Simulation summary

According to r²SCAN, Ba2Ir3O9 [I23] has an elongation of the equilibrium crystal shape of 1, an equilibrium morphology flatness of 1, a fractional area of the dominant set of symmetry-equivalent faces on the Wulff polyhedron of 47 %, an average surface energy γ_avg of the Wulff particle of 1.112 J/m2, an E_form (5 nm NP) of -1.465 eV atom⁻¹ and a sphericity Ψ of the equilibrium particle shape of 0.97. At the r²SCAN level, the (201) surface plane of TaFePd6 [P4/mmm] shows a specific surface energy of 1.79 J/m2. At the r2SCAN+rVV10 level, the (001) surface plane of AsSe2 [C2] shows an ionization energy of 5.46 eV. At the r²SCAN level, SmRhH3 [Cmcm] (remark: 4f moments left out) shows a magnetic moment of 0.00 μB per atom. According to r2SCAN+rVV10, cyclooctasulfur monoxide (S8O) [Pca21] has a hole polaron level depth (ε_pol − E_VBM) of 0.60 eV and a self-trapping energy E_ST of a hole of 0.123 eV. According to r²SCAN, Mn3Co3Ga2 [Pmmm] has an enthalpy of formation of -0.21 eV atom⁻¹. According to r²SCAN, copper manganite (CuMn2O4) [Imma] has a shear modulus μ of 60 GPa and an elastic modulus of 160 GPa. According to r²SCAN, the (10-12) surface of CePt4B [P6/mmm] has a work function Φ of 4.39 eV. According to r²SCAN, magnesium zirconate (MgZrO3) [R3c] has an enthalpy of formation of -3.40 eV atom⁻¹. According to r2SCAN+rVV10, In2BiSb [I-42d] has a magnetic moment of 0.00 μB per atom. At the r2SCAN+rVV10, without spin-orbit coupling, over all directions level, Zn2Si2AsP3 [C2] shows an electron effective mass m* of 0.37 m_0. According to r²SCAN, Ti2CrB6 [P6/mmm] has a max. atomic moment of 2.00 μB, a volume magnetization μ_0M of 0.32 T, an abs(P(E_F)) of 33 % and an energy change from FM to the most stable non-FM ordering of 89 meV per magnetic atom. At the r2SCAN+rVV10 level, the (100) surface plane of SrHgSiSe4 [Ama2] shows a specific surface energy of 0.54 J/m2. According to HSE06, perovskite MnVO3 [Pnma] has a magnetic moment of 0.00 μB per atom. According to r²SCAN, HoMgGe [P-62m] has a cell volume per atom of 21.6 A^3/atom. At the r²SCAN level, fluorite-type copper dialuminide shows a cell volume per atom of 15.7 A^3/atom. In the lab, CuAl2 (I4/mcm) shows a volume of 14.96 Å³/atom (diffraction). According to r²SCAN, carbon at an interstitial site (C_i) in Ga2MoO6 [P42/mnm] has a ΔV on adding one C atom of 17.3 Å^3 and a ΔM_tot of the cell on adding one C atom of 2 μB. At the r2SCAN+rVV10 level, BiInTe2 [R-3m] shows a r2SCAN full-QHA average linear CTE at room temperature of 25.1 ×10⁻⁶ K⁻¹ and a degree of cancellation of the positive thermal expansivity contribution by negative-γ phonon modes at room temperature (r2SCAN meta-GGA) of 0.00 %. At the r²SCAN level, Ba4Nb2O9 [P321] shows an enthalpy of formation of -3.17 eV atom⁻¹. According to r²SCAN, Ni3Pt4Al [I4/mmm] (no spin) has an enthalpy of formation of -0.38 eV atom⁻¹. According to r²SCAN, MoPd4 [R-3m] has a shear modulus μ of 53 GPa and an elastic modulus of 145 GPa. At the HSE06 level, LiSiB [F-43m] shows a calculated band-gap energy of 0.67 eV. At the DD-r2SCANH with spin-orbit coupling level, zircon-type bismuth orthovanadate shows a DD-r²SCANH E_g(min. direct) − E_g(fundamental) of 0.00 eV. At the r2SCAN+rVV10 level, NH4(HF)3F [R3c] shows an enthalpy of formation of -1.37 eV atom⁻¹.